PBE+D3(BJ) run on Mg₂Cl₃Br (P3m1) (remark: without LO-TO splitting) finished: highest optical phonon frequency at Γ = 378 cm^-1
PBEsol run on NaCl-type NaI, under biaxial strain of +1.6% in the (110) plane (remark: without LO-TO splitting) finished: highest optical phonon frequency at Γ = 119 cm^-1; vs observed: NaI (Fm-3m): highest zone-centre phonon = 115 cm⁻¹ (film, far-infrared transmission)
PET-OMAD-S (machine-learned potential) run on anatase TiO2 (I41/amd), -1% uniaxial strain along [001] (remark: without LO-TO splitting) finished: highest optical phonon frequency at Γ = 608 cm^-1; vs observed: unstrained TiO2 (anatase, I41/amd): highest zone-centre phonon = 639 cm⁻¹ (powder, Raman)
optB88-vdW run on silver gold selenide (AgAuSe) (Cmcm) (remark: doubtful: it relaxed to a cell whose proportions differ from the given one's by over 8%; without LO-TO splitting) finished: highest optical phonon frequency at Γ = 209 cm^-1
PET-MAD-S 1.6 (machine-learned potential) run on rubidium silver iodide (RbAgI₂) (P3̄m1), under 3 GPa (remark: without LO-TO splitting) finished: highest optical phonon frequency at Γ = 127 cm^-1
Stillinger-Weber (force field) run on MoSSe, atomically thin sheet, +2.4% equibiaxial in-plane strain (remark: without LO-TO splitting) finished: highest optical phonon frequency at Γ = 487 cm^-1
MACE-MPA-0 (machine-learned potential) run on Al4GeO8 (C2/m) (remark: without LO-TO splitting) finished: highest optical phonon frequency at Γ = 835 cm^-1
LDA run on TiSnSe4 (P3m1), +2.25% uniaxial strain along [0001], other dimensions held (remark: without LO-TO splitting) finished: highest optical phonon frequency at Γ = 273 cm^-1
LDA run on BC8 Si, under biaxial strain of +1.5% in the (001) plane (remark: without LO-TO splitting) finished: highest optical phonon frequency at Γ = 448 cm^-1; vs observed: unstrained Si (Fd-3m): highest zone-centre phonon = 523 cm⁻¹ (298 K, Raman scattering)
PET-MAD-S 1.6 (machine-learned potential) run on double perovskite Cs2AgInBr6 (Fm-3m), at 4.5 GPa (remark: without LO-TO splitting) finished: highest optical phonon frequency at Γ = 218 cm^-1
SevenNet-l3i5 (machine-learned potential) run on Ga4AlN5 (R-3m) (remark: without LO-TO splitting) finished: highest optical phonon frequency at Γ = 771 cm^-1
PBEsol run on rock-salt ZrC (Fm-3m) (remark: without LO-TO splitting) finished: highest optical phonon frequency at Γ = 440 cm^-1; vs observed: zone-centre TO phonon = 13 THz, or 434 cm⁻¹ (zone-centre optical mode, TO and LO not distinguished)